First-principles data

Crystal  Space group  System  Theory  Remark  Result  experimental value
orthorhombic K2PdS2  Immm  -  r2SCAN  -  lattice constant a 3.615 Å; lattice constant b 7.143 Å; lattice constant c 9.364 Å; density 3.417 g/cm³; mean distance to the nearest neighbour 2.729 Å; shortest distance between two atoms 2.382 Å  -
Rb4SSe  R-3m  -  TASK  doubtful  hole mass (harmonic mean over directions) 3.777 m_e  -
L12 InPt3  -  vanadium substituting for In, 1 of 8 replaced  r²SCAN+SOC  -  density of states within about 0.4 eV of the Fermi level 0.596 states/eV per atom  -
antiperovskite InNNi3  -  Cd substituting for In, 1 of 8 replaced  r²SCAN+SOC  -  density of states within about 0.4 eV of the Fermi level 0.443 states/eV per atom  -
BaIn3Sr2  -  (101) film, ~8 Å thick ({310} of the parent cubic lattice), outermost In replaced by Al  HSE06  -  density of states within about 0.2 eV of the Fermi level 0.481 states/eV per atom  -
orthorhombic N3WY  Ama2  (010) surface plane, slab thickness = 21.7 Å  HSE06  -  calculated smallest direct gap 2.673 eV  -
tetragonal BaBr5CsLi2  P4/mmm  La substituting for Ba, 1 of 4 replaced  HSE06  doubtful: it includes the strain energy of another functional's geometry  substitution energy 1.98 eV  -
rhombohedral InSbSeTe2  R3m  sheet, thickness of 2 layers  PBE0@PBE  -  calculated smallest direct gap 1.491 eV  -
tetragonal Pt5Rh3  I4/mmm  neutral Pt-site vacancy (next to 6 Pt and 6 Rh), supercell size: 32 atoms, chemical potential limit: Rh-rich  HSE06  doubtful: it includes the strain energy of another functional's geometry  defect formation energy 1.19 eV  -
monoclinic ordered Cd0.875Zn0.125Se  Cm  neutral Se-site vacancy (site 2 of 8), 32-atom supercell, referenced to the pure elements  HSE06  -  defect formation energy 3.07 eV  -
CoPdSi  P4/nmm  (100) surface, 7.0 Å film  HSE06  -  calculated band gap 0.00 eV  -
GaY3Zn2  -  (110) film, slab thickness of about 8 Å  PBEsol  -  calculated band gap 0.00 eV  -
clinopyroxene FeGe2NaO6  -  (001) surface plane, slab thickness = 5.3 Å  r²SCAN+rVV10  not the ground state  ionization potential 6.79 eV  -
tetragonal As2Zn  P4_32_12  -  PBEsol+U  -  calculated smallest direct gap 0.988 eV  As2Zn (P21/c): band gap = 0.9 eV (298 K)
monoclinic As2Fe2PSb  C2/m  -  PBEsol+DMFT  -  largest lasting moment of a d shell in the paramagnet 0.507 μB; largest instantaneous moment of a d shell 1.712 μB; mass enhancement of the quasiparticles 1.547  -
trigonal In3Pt2  P-3m1  Hf substituting for In (11-fold site), dopant: Hf, 5.56%  HSE06  -  density of states within about 0.4 eV of the Fermi level 0.216 states/eV per atom  -
rhombohedral Al2Co2Cu  R-3m  -  r2SCAN  -  lattice constant a 2.672 Å; lattice constant c 30.58 Å  -
triclinic Ag12Au4FeMn  P-1  -  r2SCAN  -  density of states within about 0.4 eV of the Fermi level 0.331 states/eV per atom; spin polarisation near the Fermi level -23.02 %; largest spin moment on one atom 4.376 μB  -
tetragonal Al3IrLa  I4mm  Gd substituting for La, 1 of 5 replaced  HSE06  -  density of states within about 0.4 eV of the Fermi level 0.484 states/eV per atom; spin polarisation near the Fermi level 0.68 %; net spin moment of the cell 7.361 μB; largest spin moment on one atom 7.158 μB  -
graphite (C)  P63/mmc  Cl substituting for C (site 1 of 2), 1 in 48  rVV10  doubtful: the cell's symmetry or starting geometry may have kept it from a lower structure  substitution energy 9.93 eV  -
ReSeTe  P-1  sheet, 1 layer  r²SCAN+D3(BJ)  -  hole mass (harmonic mean over directions) 0.726 m_e  -
BaCuSnSb  Cmcm  (001) surface, 12.0 Å film  HISS  -  density of states within about 0.2 eV of the Fermi level 0.341 states/eV per atom  -
Pt6Pd5Ga  Immm  (001) surface, 11.7 Å film  PBEsol  -  calculated band gap 0.00 eV  -
cubic MgRh2  Fd-3m  -  MACE-MPA-0 (machine-learned potential)  -  shear modulus (Hill average) 50.23 GPa; Young's modulus (Hill average) 133.8 GPa; elastic constant C11 180.4 GPa; elastic constant C12 108.8 GPa; elastic constant C44 63.03 GPa; Poisson's ratio (Hill average) 0.332  -
orthorhombic O5Ta2  Pbam  -  BLYP  -  volume 18.0 Å³ per atom  O5Ta2 (Pmmm): volume = 12.73 Å³/atom (diffraction)
monoclinic AuPt2Zn  C2/c  -  HSE06  -  calculated band gap 0.00 eV  -
orthorhombic MoSe3  Cmcm  -  GFN1-xTB (tight binding)  -  bulk modulus 40 GPa  -
monoclinic As8Sc5Ti3  Cm  -  PBEsol  -  calculated band gap 0.00 eV  -
WAlO4  C2/m  Se substituting for O (site 3 of 3), 1 in 24  r²SCAN+D3(BJ)  -  calculated widest gap near the Fermi level 1.171 eV; calculated gap between filled and empty levels 1.171 eV  -
tetragonal BaSSe2  P-42_1m  -  HSE06  -  volume 28.0 Å³ per atom  -
rhombohedral Ir2La3  R-3  Ba substituting for La (14-fold site), 1 of 18 replaced  PBEsol  -  substitution energy 0.98 eV  -
triclinic Br2S2Zr  P-1  sheet, thickness of 2 layers  r²SCAN+D3(BJ)  -  mean electron mass 3.26 electron masses  -